Calculated properties

According to G0W0 from r²SCAN, potassium dihydrogen vanadate (Fdd2) has a lowest direct r2SCAN+G0W0 bandgap of 6.99 eV and a ΔEg (direct minus fundamental, G0W0 from r²SCAN) of 0.00 eV. According to DFT (r2SCAN), LiHo2Ni2B6 (Cmmm) has a r2SCAN square-wire resistivity ρ (w = 8 nm, T = 300 K) of 41.2 uOhm cm. According to DFT (r2SCAN), LiRh2Sn (Fm-3m) has a ρph(300 K) along the best-conducting direction (r2SCAN) of 3.94 uOhm cm, a r2SCAN electrical resistivity anisotropy ratio (max/min) of 1, an electrical resistivity due to phonon scattering at 77 K, calculated with Ziman's formula and the r2SCAN functional of 0.62 uOhm cm, a temperature coefficient of resistivity (TCR) due to electron-phonon scattering at 300 K, calculated with r2SCAN of 0.37 % per K, a Drude relaxation time at 300 K (r2SCAN) of 36.9 fs and a ħω_p (r²SCAN) of 5.80 eV. According to DFT (PBEsol), NaLi2PdH3 (P4/mmm) has a theoretical band gap Eg of 0.0 eV. According to DFT (PBEsol), NaAgIn4Sn (P4/mmm) has a volume of 25 Å³/atom. At the DFT (PBEsol) level, ScZnGeP (P4/nmm) shows a volume of 16 Å³/atom. According to evGW0, AgMgF3 (R-3) has a theoretical band gap Eg of 5.8 eV. At the r²SCAN+rVV10 level, Rb2PdC2 (Pnnm) shows a theoretical band gap Eg of 1.8 eV. When Rb2PdC2 (P-3m1) is measured, the optical gap is 2.77 eV (at the absorption edge's inflection point, at an unstated temperature, by diffuse reflectance, on a powder). At the r²SCAN+rVV10 level, germanium telluride (R-3m) shows a heat of formation of -0.1 eV/atom. Experiment gives GeTe (R3m) a formation enthalpy of -33.4 kJ/mol (298 K). At the r²SCAN+rVV10 level, InSCl (P21/m) shows a magnetic moment per atom of 0.0 Bohr magnetons per atom. At the DFT (r2SCAN) level, strontium orthoborate (R-3c) shows a highest Γ-point phonon frequency without LO–TO splitting of 1238 cm⁻¹, a frequency of the most intense Raman mode in the 700–1400 cm⁻¹ range of 907 cm⁻¹, a scattering efficiency S of the strongest band at Raman shifts from 700 to 1400 cm⁻¹ of 16.3 10⁻⁹ per cm and steradian, a total Raman dS/dΩ (non-LO modes, 700–1400 cm⁻¹) of 19.0 10⁻⁹ per cm and steradian and a peak area of the strongest Raman mode in the 700–1400 cm⁻¹ region normalized to the area of the entire spectrum of 24 %. At the PET-OMAD, anharmonic (SCPH) (on a structure that the potential relaxed and DFT didn't) level, lead bromochloride (F-43m) (temperature: 300) shows a minimum static SCPH frequency in the supercell at 300 K with a machine-learning interatomic potential of 4 cm⁻¹, a lowest static phonon frequency among unit-cell-doubling modes at 300 K from SCPH using a machine-learning interatomic potential of 14 cm⁻¹, a static SCPH frequency of the lowest zone-center optical mode (when polar) at 300 K using an MLIP of 58 cm⁻¹, a lattice anharmonicity σ from SCPH calculations at 300 K with a machine-learned force field of 0.51 and a SCPH phonon free energy at 300 K using a machine learning interatomic potential of -77.8 meV/atom. At the r²SCAN+rVV10, for the best-conducting or the mean polarisation level, HgIn2Sn2 (P21/m) shows a lowest plasmon energy (best-conducting or mean polarization) of 11.95 eV. According to r²SCAN+rVV10, strontium selenite (P21/m) has a ρ of 4.76 g/cm^3, an energy above the lowest-energy combination of other phases of -134 meV/atom and a cohesive energy of 4.75 eV/atom. At the r²SCAN+rVV10 level, BiOBrCl2 (C2/m) shows a ρ of 5.26 g/cm^3, an energy above the lowest-energy combination of other phases of 48 meV/atom and a cohesive energy of 2.81 eV/atom. According to r²SCAN+rVV10, Ta2SiTe2 (R3m) has a spectral width of the hyperbolic region of 0.10 eV, a chroma in the L*a*b* color space of 7, a L* of 66, an a* of 7, a yellowness (b*) of 3 and a lowest plasma energy Ep over electric-field directions of 0.80 eV. At the DFT (r2SCAN) level, Ge2SiO6 (P-31m) shows a magnetic moment per atom of 0.0 Bohr magnetons per atom. According to r²SCAN+D4, HTeO2Cl (P212121) has a theoretical direct band gap of 3.72 eV. At the DFT (r2SCAN) level, MoSi2-type FeAl2 (I4/mmm) shows a magnetic moment per atom of 0.0 Bohr magnetons per atom. At the GW (G0W0 from r²SCAN) level, Ra2TiO4 (P21/c) (start: r²SCAN) shows a theoretical band gap Eg of 5.8 eV. At the hybrid DFT (HSE06) level, indium oxide (P-3m1) shows a heat of formation of -1.5 eV/atom. In the lab, In2O3 (Ia-3) shows a formation enthalpy of -221.3 kcal/mol (298 K). According to PBEsol, Reuss's bound at 300 K, NaCl-type holmium antimonide has a bulk modulus in the Reuss approximation at 300 K calculated with the PBEsol functional of 65 GPa. According to vdW-DF-cx, PdPtTe2 (R3m) has a volume of 22 Å³/atom. At the phonons alone in PBEsol, at 300 K level, KAlSi (P4/nmm) shows an electron MFP at 300 K of 8.6 nm.